First-principles data

We ran r²SCAN on Mn2RuSn3 (Cmmm) and found that its bulk modulus is 94 GPa. When Mo2RuB2 (Pnnm) is calculated with r²SCAN, the ΔE_f is -0.41 eV/atom. We ran r²SCAN on Al4SiC4 (P63mc) and found that its mean atomic volume is 11.2 A^3/atom. Measurements on it find a volume of 11.20 Å³/atom (298 K, diffraction). When LiSc2O3 (Cmmm) is calculated with r²SCAN, the modulus of rigidity is 119 GPa and the elastic modulus (E) is 292 GPa. We ran r²SCAN+rVV10 on Ti2BN (Cmcm) and found that its magnetic moment per atom is 0.00 μ_B/atom. When the (510) surface of Mn3Pd7 (C2/m) is calculated with PET-MAD, on structures that it relaxed and DFT didn't (remark: on (510), C next to Mn, H to Mn and Pd), the activation energy for CH4* dissociation (ML potential energies and geometries) is 0.34 eV, the E_TS for CH4 dissociation (relaxed and evaluated with an ML potential) is -0.16 eV and the co-adsorption energy of neighbouring CH4 fragments from a machine-learning interatomic potential at its own optimised geometries is -0.75 eV. We ran HSE06 on SrCa7Sn16O40 (Fmm2) and found that its magnetic moment per atom is 0.00 μ_B/atom. When MnPt11Ge24 (P2/m) is calculated with r²SCAN (remark: the magnetic order is undecided), the magnetic moment per atom is 0.00 μ_B/atom. We ran r²SCAN+U on the (001) surface of Ba3V2O7 (I4/mmm) and found that its CO adsorption energy at a metal or metalloid cation site is -0.19 eV. We ran r²SCAN on ScTa2C3 (C2/m) and found that its bulk modulus is 279 GPa. When TlAsO2 (Pbcm) is calculated with the study of doping limits (r²SCAN+rVV10, against HSE06's band edges), the E_CBM − E_pin for n-type doping is 1.08 eV. We ran HSE06 on Ba(N3)Cl (P21/m) and found that its calculated lowest direct bandgap is 5.59 eV, its calculated E_g (with SOC) is 5.40 eV, its calculated density is 3.62 g/cm3 and its ΔE vs. competing phases is 59 meV per atom.